DFT results

Q: What does SevenNet-l3i5 (machine-learned potential) give for cubic ordered CsCl0.5Br0.5 (space group Fm-3m)?
A: The bulk modulus is 14 GPa.

Task: estimate the LDA result for Na4SSe (space group P4/mmm) (-2% biaxial strain in the (001) plane).
Answer: energy relative to the unstrained cell 3.439 meV/atom and mean in-plane stress, positive in tension -1.271 GPa

Q: What does PBEsol give for hexagonal close-packed Ni (+0.8% [1-100] uniaxial strain)?
A: The net magnetic moment is 0.6 μB per atom.
Measurements on unstrained Ni (Fm-3m) find a saturation moment per atom of 0.6 μB (bulk).

Task: estimate the r²SCAN result for monoclinic CrH2InO4 (space group Pm) (remark: doubtful: it includes the strain energy of another functional's geometry).
Answer: formation energy -1.7 eV per atom

Q: What does MS2 give for Mo6SnS8 (space group R-3) (remark: doubtful: it includes the strain energy of another functional's geometry)?
A: The formation energy is -0.6 eV per atom.

Q: What does GW (G₀W₀@PBE) give for α-GeS?
A: The computed smallest direct gap is 1.562 eV.
As measured, it has a smallest direct gap of 1.7 eV (single crystal, 20 K, photoreflectance).

Task: estimate the PBE result for a 2D sheet of AlCl3 (remark: doubtful).
Answer: hole mass (harmonic mean over directions) 2.026 m_e

Task: estimate the PET-OMat-S (machine-learned potential) result for cubic Pd5Zr (space group F-43m).
Answer: volume 17 Å³ per atom

Q: What does WC give for tetragonal O8Rb3Ta (space group I-42m) (in the Cs3TaO8 lattice)?
A: The computed band gap is 3.1 eV.

Task: estimate the MACE-MPA-0 (machine-learned potential) result for tetragonal Ba2O6ScTa (space group P4/mmm) (P4/mmm configuration, 67% heteroatomic pairs).
Answer: shear modulus (Hill average) 91.72 GPa, Young's modulus (Hill average) 227.0 GPa, highest zone-centre vibration of the computed cell 776.4 cm⁻¹, energy relative to the Pmm2 order -28.69 meV/atom, Poisson's ratio (Hill average) 0.237 and longitudinal speed of sound in a polycrystal 6.227 km/s

Task: estimate the rev-vdW-DF2 result for PtReSe4 (space group P3m1) (at 4.5 GPa).
Answer: net magnetic moment 0.2 μB per atom

Q: What does PBEsol give for tetragonal S2Se2TeZn5 (space group I-4m2) (remark: doubtful)?
A: The hole mass (harmonic mean over directions) is 0.275 m_e.

Q: What does PBEsol give for a sheet of Mn4Se3Te?
A: The net magnetic moment is 0.7 μB per atom.

Q: What does PBEsol give for hexagonal close-packed Y (+2.4% biaxial strain parallel to (0001), zero out-of-plane strain) (remark: without LO-TO splitting)?
A: The highest zone-center phonon frequency is 154 cm⁻¹.

Task: estimate the LDA result for orthorhombic Al4MoTi (space group F222).
Answer: net magnetic moment 0.0 μB per atom

Task: estimate the MACE-MPA-0 (machine-learned potential) result for a 2D sheet of Pt3S2Se3Te (in-plane ε_xx = ε_yy = +2%).
Answer: energy relative to the unstrained cell 8.052 meV/atom and mean in-plane stress, positive in tension 1.593 N/m